DFT results

Within GGA-PBE, In3AlO6 (R-3) (R3 order with 12% unlike pairs) is found to have an atomic volume of 12.1 Å³/atom. BiSbSe3 (Cc, no. 9) was studied in WC, where its atomic volume equals 26.7 Å³/atom. Within GGA-PBEsol, P2Se5 (phosphorus pentaselenide) (Fdd2, no. 43) is found to have an atomic volume of 27.9 Å³/atom. Experimentally, P2Se5 (P21/c) has a volume of 26.97 Å³/atom (295 K, diffraction). BiGe2SbTe5 (R3m, no. 160) was studied in vdW-DF-cx, where its atomic volume equals 31.6 Å³/atom. CdHgSTe (Pmm2) was studied in GGA-PBEsol, where its atomic volume equals 29.6 Å³/atom. Within GGA-PBEsol, wurtzite indium nitride (-2.25% (11-20) biaxial strain) is found to have an atomic volume of 15.1 Å³/atom. When unstrained InN (P63mc) is measured, the volume is 15.39 Å³/atom (diffraction). Within MACE-MPA-0 (machine-learned potential), Cl2EuHfO2 (P4mm, no. 99) is found to have an atomic volume of 18.1 Å³/atom. Li3PO4 (lithium phosphate) (I4/mmm, no. 139) was studied in GGA-PBEsol, where its atomic volume equals 7.6 Å³/atom. As measured, Li3PO4 (Pnma) has a volume of 9.85 Å³/atom (diffraction). Within PBEsol+D3, ordered Mg0.4Zn0.6O (R3m, no. 160) is found to have an atomic volume of 11.8 Å³/atom. Within MACE-MPA-0 (machine-learned potential), Ca2Br3Cl (Pm) (-1.2% uniaxial strain along [001]) is found to have an atomic volume of 33.2 Å³/atom. C15 Al2Sc was studied in PET-OMAD-S (machine-learned potential), where its atomic volume equals 17.8 Å³/atom. Cs2AgBiCl6 double perovskite (Fm-3m) was studied in optB88-vdW, where its atomic volume equals 32.1 Å³/atom. Measurements on it find a volume of 31.43 Å³/atom (293 K, diffraction).